DFT results

NaCl-type CaS, (110) slab, t_film = 10.0 Å; PBEsol; electron affinity 2.46 eV
AlO₆Pb₂Ta [P4/mmm], Cl-on-O substitution (next to 1 Al and 1 Ta), 1 out of 18; PBEsol (remark: doubtful: it includes the strain energy of another functional's geometry); substitution energy 4.74 eV
Cl₂I₂MnNi [Cm]; rev-vdW-DF2; volume 25.7 Å³/atom
zincblende AsIn; PBE; volume 29.7 Å³/atom [lab value: volume = 27.79 Å³/atom (diffraction)]
trigonal Te, substitutional Bi dopant, 1 out of 27; r2SCAN+D3(BJ) (remark: doubtful: it includes the strain energy of another functional's geometry); substitution energy -0.12 eV
bcc Zr; MACE-MPA-0 (machine-learned potential); volume 23.3 Å³/atom [lab value: volume = 23.72 Å³/atom (diffraction)]
Li8PNH2 [I-4]; vdW-DF2; hole mass (harmonic mean over directions) 1.956 m_e; shear modulus (Hill average) 22.65 GPa; Young's modulus (Hill average) 56.07 GPa; highest zone-centre vibration of the computed cell 912.4 cm⁻¹; energy of mixing from Li4NH and Li4PH in the I41/a structure 25.81 meV/atom; Poisson's ratio (Hill average) 0.238
ordered Ge₀.₃₇₅Sn₀.₃₇₅Si₀.₂₅ [Cm]; PW91 (remark: doubtful: it includes the strain energy of another functional's geometry); energy of mixing from Ge3Si5 and Ge3Sn5 in the Cm structure 44.19 meV/atom
ordered SnSTe₀.₇₅Se₀.₂₅ [P3m1]; PET-MAD-S 1.6+D3(BJ) (machine-learned potential); bulk modulus 31 GPa
GeNiPdSi [Pmn2₁], (010) slab, t_film = 16.6 Å; LDA; density of states within about 0.2 eV of the Fermi level 0.393 states/eV per atom
C₂PdRb₂ [P3̄m1], (112̄0) slab, t_film = 10.7 Å; PBEsol; electron affinity 1.22 eV
ordered Sn₀.₅Ge₀.₅S [Cm], (010) slab, t_film = 5.9 Å; PBE; electron affinity 3.99 eV
ordered W₀.₅Mo₀.₅S₀.₅Se₁.₅ [P3m1], neutral Se-site vacancy (site 2 of 3), 24 atoms/cell; HSE03; theoretical widest gap near the Fermi level 0.643 eV; theoretical gap between filled and empty levels 0.643 eV
ordered Hf₀.₂₅Zr₀.₅Ti₀.₂₅O₂ [Pm], Bi-on-Ti substitution, 1 out of 4; r2SCAN (remark: doubtful: it includes the strain energy of another functional's geometry); substitution energy 7.17 eV
ordered Ge₀.₅Si₀.₅O₂ [P2₁], (100) slab, t_film = 13.2 Å; RPBE; electron affinity 4.89 eV
WSiC2 [R3m], (11-20) surface, 4.7 Å film; PET-OMat-S (machine-learned potential); surface energy 1.96 J/m2